First-principles data

The (0001) facet of dirhodium trisulfide (Rh2S3) [#167] (10.6 Å thick) was studied in GGA-PBE, where its ionization energy equals 5.21 eV.

The (110) facet of lithium fluoride (LiF) (4.3 Å thick) was studied in GGA-PBE, where its ionization energy equals 6.85 eV. Measurements on LiF (Fm-3m) find an ionisation energy of 12 eV (approximate value, top of F 2p valence band).

The (110) facet of zinc-blende SiGe (H-terminated 13.8 Å slab) was studied in HSE06@PBE, where its ionization energy equals 4.79 eV.

Within GGA-PBEsol, the (001) facet of GeSiO4 [#4] (14.1 Å thick) is found to have an ionization energy of 8.08 eV.

The (100) facet of AlGa2N3 [#44] (7.9 Å thick) was studied in r2SCAN meta-GGA, where its ionization energy equals 5.79 eV.

A slab model of the (11-20) surface of LaCuO2 (roughly 8 Å in thickness, outermost La sites occupied by In) was studied in GGA-PBE, where its ionization energy equals 5.03 eV.

An ultrathin sheet of tungsten(IV) sulfide (WS2) [#194] (1-layer slab) was studied in HSEsol, where its ionization energy equals 6.10 eV. In experiments on WS2 (R3m), the ionisation energy is 5.74 eV (film, 1 layer).

The (100) facet of Si3GeSn2 [#44] (H-terminated 8.2 Å slab) was studied in DFT-LDA, where its ionization energy equals 4.62 eV.

Within HSE03, the (001) facet of magnesium monoxide (MgO) (8.4 Å thick) is found to have an ionization energy of 6.19 eV. As measured, MgO (Fm-3m) has an ionisation energy of 6.7 eV (MIES).

Within r2SCAN meta-GGA, a sheet of GeSb2Te4 [R3m] (2 layers) (remark: doubtful) is found to have an ionization energy of 5.19 eV.

Within r2SCAN+rVV10, an ultrathin sheet of Mo2S3Te [#11] (1-layer slab) (remark: doubtful) is found to have an ionization energy of 5.22 eV.

The (110) facet of SnSSe [#109] (5.3 Å thick) was studied in HSE06 hybrid DFT, where its ionization energy equals 6.05 eV.